Relaxed structures from a DFT study of Ti on La's site in La2O3 (P-3m1)

They can include metastable forms and reference structures, such as a clean host or a free molecule. Learned potentials proposed many of the starting structures, and made any amorphous part.

A periodic cell (La23O36Ti, charge -4, atomic moments summing to 1.1 μB), relaxed in DD-RSH-CAM:
60
Lattice="7.8705 0 -6.1266 -3.9353 6.8161 -6.1266 3.9353 6.8161 6.1266" pbc="T T T"
O 1.866 5.753 -8.419
O 6.012 5.77 -8.345
La 5.852 7.95 -7.655
La 3.954 4.632 -7.635
La 2.096 8.031 -7.613
O 4.019 9.172 -6.991
O 5.795 3.787 -6.333
O 1.891 3.54 -6.244
O 3.945 6.534 -6.029
O -0.3 6.82 -6.003
O 6.338 10.371 -6.017
O 6.066 1.19 -4.948
La 3.946 9.055 -4.654
La -0.091 9.164 -4.669
La 6.077 12.459 -4.667
La 4.051 2.277 -4.58
La 5.901 5.544 -4.644
La 1.943 5.662 -4.632
La -2.012 5.794 -4.58
La 7.913 9.098 -4.598
Ti 7.704 2.249 -4.249
O 1.925 7.95 -4.064
O 3.996 11.315 -4.072
O 8.02 4.34 -4.03
O 3.83 4.495 -3.956
O 5.902 8.003 -4.02
O 0.016 4.484 -3.943
O -2.279 8.312 -3.95
O 7.951 11.307 -3.832
O 5.894 5.776 -2.27
O 2.047 12.505 -2.315
O 3.974 2.048 -2.229
O -0.017 2.203 -2.165
O 1.92 5.721 -2.229
O -0.017 8.999 -2.236
O 9.775 5.717 -2.108
O 7.9 9.026 -2.108
O 3.886 9.113 -2.144
La 3.965 4.47 -1.586
La 7.774 4.544 -1.611
La 1.953 7.927 -1.569
La 3.961 11.366 -1.614
La 1.969 1.096 -1.529
La 0.018 4.495 -1.489
La 5.912 7.957 -1.543
La 0.033 11.331 -1.518
La 9.838 7.953 -1.366
O 2.224 3.538 -0.244
O 3.949 6.82 -0.087
O 7.658 6.78 -0.1
O 0.241 13.201 -0.07
O 1.901 10.108 -0.022
O 5.554 3.561 0.072
O 0.064 6.701 0.074
La 5.905 5.688 1.443
La 1.953 5.665 1.51
La 3.916 9.076 1.505
O 2.022 7.918 2.122
O 5.887 8 2.138
O 3.886 4.585 2.2

A periodic cell (La23O36Ti, charge -5), relaxed in DD-RSH-CAM with forces of up to 0.12 eV/Å left:
60
Lattice="7.8705 0 -6.1266 -3.9353 6.8161 -6.1266 3.9353 6.8161 6.1266" pbc="T T T"
O 1.876 5.731 -8.418
O 6.049 5.845 -8.258
La 5.766 8.097 -7.701
La 3.952 4.64 -7.63
La 2.104 8.005 -7.649
O 3.895 9.139 -6.835
O 5.597 3.669 -6.329
O 1.937 3.446 -6.141
O -0.159 6.558 -6.106
O 3.915 6.507 -6.003
O 6.303 10.358 -6.012
O 6.228 1.26 -4.65
La 6.082 12.48 -4.651
La 4.042 2.264 -4.57
La 5.832 5.533 -4.595
La 1.9 5.649 -4.604
La 3.934 9.019 -4.568
La 7.925 9.061 -4.587
La -0.12 9.263 -4.622
La -2.023 5.781 -4.545
O -2.281 8.161 -4.471
O 7.818 4.229 -4.425
Ti 7.838 2.273 -4.191
O 1.913 7.933 -4.054
O 4 11.316 -4.073
O 5.93 7.909 -3.965
O -0.069 4.488 -3.851
O 3.84 4.495 -3.917
O 7.963 11.306 -3.842
O 2.057 12.511 -2.295
O 3.966 2.057 -2.192
O 1.906 5.712 -2.223
O 5.97 5.733 -2.16
O -0.004 8.981 -2.238
O 9.723 5.751 -2.121
O 7.862 9.034 -2.133
O 3.901 9.107 -2.116
O 0.048 2.29 -2.041
La 7.84 4.42 -1.571
La 3.945 11.386 -1.573
La 1.966 1.047 -1.453
La 3.969 4.495 -1.527
La 1.938 7.92 -1.517
La 5.923 7.954 -1.502
La -0.042 11.32 -1.544
La 0.014 4.556 -1.386
La 9.831 7.986 -1.372
O 0.101 13.204 -0.199
O 2.291 3.677 -0.121
O 3.952 6.836 -0.072
O 7.785 6.958 0.037
O 1.905 10.099 -0.001
O 5.51 3.568 0.112
O 0.298 6.81 0.117
La 5.939 5.703 1.463
La 1.922 5.608 1.579
La 3.926 9.094 1.583
O 3.975 4.699 2.204
O 5.887 8.016 2.189
O 2.032 7.994 2.293

A periodic cell (La23O36Ti, charge -1, atomic moments summing to 1.8 μB), relaxed in DD-RSH-CAM:
60
Lattice="7.8705 0 -6.1266 -3.9353 6.8161 -6.1266 3.9353 6.8161 6.1266" pbc="T T T"
O 1.932 5.676 -8.322
O 5.97 5.731 -8.332
O 3.929 9.049 -7.893
La 5.951 7.934 -7.652
La 3.961 4.563 -7.627
La 1.922 7.928 -7.62
O 5.676 3.539 -6.23
O -0.141 6.826 -6.126
O 7.867 6.795 -6.119
O 6.008 10.347 -6.133
O 3.938 6.588 -6.035
La 3.898 9.071 -4.687
La 3.998 2.277 -4.59
La 1.968 5.639 -4.607
La 5.882 5.621 -4.601
La -1.962 5.736 -4.615
La -0.051 9.138 -4.632
La 7.852 9.125 -4.605
La 5.979 12.532 -4.618
Ti 7.876 2.271 -4.034
O 1.917 7.929 -4.039
O 5.893 7.979 -4.038
O -2.116 8.053 -3.986
O 3.978 11.325 -4.039
O 6.063 1.227 -3.868
O 7.873 4.375 -3.925
O 0.028 4.5 -3.927
O 3.901 4.52 -3.9
O 7.904 11.395 -3.922
O 3.926 9.04 -2.289
O 2.029 12.519 -2.284
O -0.017 2.218 -2.171
O 3.97 2.253 -2.205
O 1.915 5.716 -2.203
O 9.846 5.701 -2.213
O 0 9.051 -2.204
O 7.818 9.095 -2.206
O 5.971 5.711 -2.134
La 1.969 7.938 -1.572
La 5.875 7.979 -1.567
La 3.93 11.327 -1.583
La 1.964 1.145 -1.511
La 0.012 4.505 -1.509
La 3.909 4.551 -1.496
La 7.924 4.56 -1.498
La 9.808 7.966 -1.512
La 0.01 11.408 -1.542
O 2.158 3.543 -0.189
O 3.925 6.832 -0.088
O 0.06 13.353 -0.087
O 8.018 6.835 0.012
O 2.089 10.221 -0.026
O 5.88 10.214 -0.019
O 5.76 3.425 0.093
La 1.917 5.661 1.512
La 5.914 5.688 1.491
La 3.917 9.082 1.512
O 3.923 4.611 2.132
O 1.913 7.933 2.181
O 5.905 7.991 2.152
